Formula; Space group; System; Functional; Mean atomic volume [A^3/atom]; measured
AgYScAl; F-43m; -; OFR2; 21.5; -
aluminium monotelluride; Fm3̄m; -; rev-vdW-DF2; 25.1; -
silicon monotelluride; Cmc2₁; under biaxial strain of -3% in the (010) plane; r2SCAN+D3(BJ); 27.6; -
CsTe₂Y; R3m; -; PET-OMat-S+D3(BJ) (machine-learned potential); 38.3; -
Nb4Mn; I4/m; +2% biaxial strain in the (001) plane; PET-MAD-S 1.6 (machine-learned potential); 17.0; -
MgCdZr2Zn2; Imma; -; SOGGA11; 20.6; -
PdTi₅; Cmmm; -; HSE; 16.4; -
CuGeP₂; I4̄2d; under biaxial strain of -1% in the (001) plane; HSE; 18.6; -
Ag₂AsCuTe₄; I4̄; under biaxial strain of +2% in the (110) plane; r²SCAN; 30.3; -
CoHf₃Ru₂; P4/mmm; -; r²SCAN; 16.4; -
AgAu₅; Cmmm; +0.5% uniaxial strain parallel to [010]; EAM (force field); 16.9; -
AuCaSbSr; F4̄3m; -; vdW-DF-C09; 27.4; -
BeSe₂TeZn₂; P3m1; -; HSE; 22.9; -
ordered SrSe₀.₅Te₀.₅; P4/mmm; -; LDA; 31.9; -
CInScTi₂; P4/mmm; -; PET-OMat-S (machine-learned potential); 16.4; -
Cu₂LaLuO₂Te₂; P4mm; -; GGA-PBEsol; 18.6; -
BiGaO₃; Cm; -; HSE; 13.2; -
Cs₂InTe₂Tl; Pm; -; r2SCAN+SOC; 45.6; -
Pd₂Ti; I4/mmm; +1% uniaxial strain parallel to [100]; EAM (force field); 16.3; -
BiPO4; Cmcm; -; OFR2; 13.3; BiPO4 (P21/m): volume = 13.44 Å³/atom (diffraction)
HfTa₂; P6̄2m; -; GAM; 19.8; -
Co2AlSi2; P-3m1; -; LDA; 11.8; -
Al₂Mg₃O₆; R3m; -; r²SCAN; 10.4; -
Cu₃Ru; Pm3̄m; -; GGA-PBEsol; 12.0; -